Computed values

Formula & Space group & Case & Functional & Result & observed \\
\hline
cubic Laves phase HfV$_2$ & - & - & vdW-DF-cx & spin magnetic moment μ$_S$ on the vanadium atom 0.00 μ_B & - \\
monoclinic KSb & P2$_1$/c, no. 14 & structure from r2SCAN with the rVV10 vdW correction & B3LYP & calculated energy gap 1.66 eV & band gap 0.9 eV \\
FeB-type lanthanum monosilicide & - & - & revPBE+D3 & lattice parameter along the a axis 8.345 Å; b-axis lattice constant 3.919 Å; c 5.956 Å & a = 8.392, b = 3.999, c = 6.062 Å (X-ray diffraction, on the paper's own axes) \\
zincochromite (zinc chromite) & - & - & GGA-PBE & cell volume per atom 10.5 Å3/atom & volume 10.32 Å³/atom (298 K, diffraction) \\
tetragonal calcium wolframate & I4$_1$/a, no. 88 & - & AM05 & longitudinal wave velocity v$_l$ 4.39 km/s; transverse speed of sound 2.28 km/s; Debye characteristic temperature 319 K & longitudinal speed of sound 4.553 km/s (tetragonal, 295 K, Hill average of measured adiabatic single-crystal elastic constants), transverse speed of sound 2.466 km/s (tetragonal, 293 K, Hill average of single-crystal elastic constants), Debye temperature 349.1 K (tetragonal, 293 K, from elastic constants, Hill average of single-crystal elastic constants) \\
Ba2BiInS5 & Cmc21 & - & LDA & formation energy from the elements -1.34 eV/atom & - \\
monoclinic CeClMoO$_4$ & Pc, no. 7 & lattice parameters and atomic positions from r2SCAN+U & LC-ωPBE & calculated energy gap 8.56 eV & - \\
AlB2-type chromium diboride & P6/mmm, no. 191 & - & r²SCAN+rVV10 & stiffness matrix element C33 409 GPa; stiffness matrix element C44 152 GPa; stiffness matrix element C66 266 GPa & C33 343.3 GPa (single crystal, 300 K, rectangular parallelepiped resonance), C44 143.1 GPa (single crystal, 300 K, rectangular parallelepiped resonance), C66 233.2 GPa (single crystal, 300 K, rectangular parallelepiped resonance) \\